Calculated properties

Zr2Ta2SeSTe6 (P3m1), 1 + 1 superlattice
functional: r²SCAN+D3(BJ)
ΔHf: -0.88 eV/atom

MgMnSe2 (No. 123), 3/3 superlattice
functional: DFT-PBEsol
remark: not the ground state
ΔHf: -0.74 eV/atom

RbKH2S2O6 (P-1), 2 + 2 superlattice
functional: DFT-HSE06
ΔHf: -1.49 eV/atom

NaLiB2C2 (P-3m1), 1 + 1 superlattice
functional: DFT-r2SCAN
ΔHf: -0.33 eV/atom

Zr6CdIn (No. 200), 1/1 superlattice
functional: DFT-PBEsol
ΔHf: -0.22 eV/atom

MoB (No. 141)
functional: DFT-r2SCAN
ΔHf: -0.53 eV/atom
experiment: formation enthalpy = -103.9 kJ/mol, or -0.5384 eV/atom (powder, 298 K)

HfZrNi4Si4 (No. 65), 1/1 superlattice
functional: DFT-PBEsol
ΔHf: -0.87 eV/atom

BSe, two-dimensional crystal
functional: rVV10
ΔHf: -0.05 eV/atom

Os2MnCoSn8 (No. 89), 1/1 superlattice
functional: DFT-PBEsol
ΔHf: -0.04 eV/atom

MgAl2Se2S2 (C2), 1 + 1 superlattice
functional: DFT-r2SCAN
ΔHf: -1.29 eV/atom

Ba2CaMgPb2 (P21/c), 2 + 2 superlattice
functional: PBEsol+D3
remark: doubtful: it includes the strain energy of another functional's geometry
ΔHf: -0.64 eV/atom

Cr2Co (No. 227)
functional: DFT-PBEsol
ΔHf: 0.27 eV/atom

Hf2C (No. 164)
functional: MS2
remark: doubtful: it includes the strain energy of another functional's geometry
ΔHf: -0.64 eV/atom

Mo4Rh2CoNi (No. 25), 1/1 superlattice
functional: DFT-PBEsol
ΔHf: -0.12 eV/atom

V6MoFe (No. 200)
functional: LAK
remark: doubtful: it includes the strain energy of another functional's geometry
ΔHf: 0.14 eV/atom

W3Sn (Pm-3n)
functional: DFT-r2SCAN
ΔHf: 0.39 eV/atom

BiTaO4 (I41/amd)
functional: DFT-r2SCAN
ΔHf: -2.27 eV/atom

MnPd4Cu3 (No. 123)
functional: PET-OMat-S (machine-learned potential)
ΔHf: -0.19 eV/atom

Ba2SnPbO6 (No. 123), 1/1 superlattice
functional: r²SCAN+rVV10
ΔHf: -2.26 eV/atom

Mo2W2Ir2PtAg (No. 6), 2/2 superlattice
functional: SevenNet-0 (machine-learned potential)
ΔHf: -0.16 eV/atom

SbGaSe2Te (No. 160)
functional: DFT-r2SCAN
remark: doubtful: it includes the strain energy of another functional's geometry
ΔHf: -0.30 eV/atom

SrMg3Ag2 (P6/mmm)
functional: DFT-HSE06
remark: doubtful: it includes the strain energy of another functional's geometry
ΔHf: -0.19 eV/atom

NaInAs (C2/m)
functional: DFT (LDA)
remark: doubtful: it includes the strain energy of another functional's geometry
ΔHf: -0.36 eV/atom

Ta4W2TiAl (P4/mmm), 2 + 2 superlattice
functional: r²SCAN+SOC
ΔHf: -0.08 eV/atom

ReAlSi (No. 129)
functional: r²SCAN-L
ΔHf: -0.45 eV/atom

TiRh4ZnCdAl (No. 123), 3/3 superlattice
functional: DFT-PBEsol
ΔHf: -0.66 eV/atom

ordered Si0.5Ge0.5S2 (No. 164), 1/1 superlattice
functional: SCAN
remark: doubtful: it includes the strain energy of another functional's geometry
ΔHf: -0.45 eV/atom

Cr3N (No. 182)
functional: RPA@PBEsol
remark: doubtful: it includes the strain energy of another functional's geometry
ΔHf: -0.24 eV/atom

SrCaO2 (R-3m), 1 + 1 superlattice
functional: AM05
ΔHf: -2.94 eV/atom

Ir4GaSn2Pb (No. 187), 1/1 superlattice
functional: PET-OMat-S (machine-learned potential)
ΔHf: -0.07 eV/atom

Cu3In (No. 221)
functional: MACE-MPA-0 (machine-learned potential)
ΔHf: 0.02 eV/atom

TaIr3 (No. 194)
functional: DFT-PBEsol
ΔHf: -0.68 eV/atom